When ordered Na$_{2}$Mo$_{0.5}$W$_{0.5}$O$_{4}$ (space group F$\bar{4}$3m) (uniaxial [110] strain of -1.2%) is calculated with PBEsol (remark: doubtful), the electron effective mass is 7.47 m₀.

We ran RPBE on ordered In$_{0.25}$Al$_{0.75}$As (space group P$\bar{4}$3m) ([001] axis strained by +2.25%, remaining dimensions unchanged) and found that its direction-averaged hole mass m$_{h}$ (harmonic mean) is 0.176 m₀.

When ruthenium(IV) oxide (RuO$_{2}$) (space group I4$_{1}$/amd) is calculated with HSEsol, the computed band gap is 0.00 eV. In the lab, RuO2 (rutile, P42/mnm) shows a band gap of 0 eV (metallic, no gap).

We ran LDA on ordered GaP$_{0.2}$Sb$_{0.8}$ (space group P4/mmm) (under an applied pressure of 4.5 GPa) and found that its V/N is 19.3 Å^3/atom.

When fluorite zirconium dioxide (under an applied pressure of 4 GPa) is calculated with PBE, the computed direct band gap is 3.806 eV. As measured, ZrO2 (monoclinic, P21/c) at ambient pressure has a smallest direct gap of 5.3 eV (electron energy loss spectroscopy).

We ran EAM (force field) on Fe$_{2}$PtPdNi$_{2}$ (space group P2/m) (+1.5% shear deformation between [001] and [010]) and found that its strain energy is 0.371 meV/atom and its τ is 0.640 GPa.

We ran PBE on a nanosheet of ordered WS$_{0.5}$Se$_{1.5}$ (+3% in-plane uniaxial strain perpendicular to the shortest lattice vector) (remark: doubtful) and found that its EA is 3.68 eV.

When Sc2GaAlO6 (space group Cm) (-1.5% uniaxial strain along [100]) is calculated with PBEsol (remark: doubtful), the direction-averaged hole mass m$_{h}$ (harmonic mean) is 3.572 m₀.

We ran PBEsol+D3(BJ) on w-boron nitride (space group P6$_{3}$mc) ((11$\bar{2}$0) biaxial strain, ε = +2%) and found that its static relative permittivity is 7.0. Experiment gives unstrained BN (cubic) a static permittivity of 7.1 (polycrystal, 298 K, hot-pressed compact of crystallites, infrared reflectivity oscillator analysis).

We ran PBEsol on W2MoReTe8 (space group Pm) and found that its D(E) averaged from about 0.4 eV below to about 0.4 eV above E$_{F}$ is 0.365 states/eV per atom.

We ran PBE on TaO2F (space group P4/mmm) (-3.6% uniaxial strain along [001], other dimensions held) and found that its avg. NN distance r$_{NN}$ is 1.953 Å, its shortest F nearest-neighbour distance is 1.980 Å and its longest center-to-vertex distance in the F coordination polyhedron is 1.980 Å.

When InGa2BN4 (space group Pm) is calculated with PBE, the V/N is 11.0 Å^3/atom.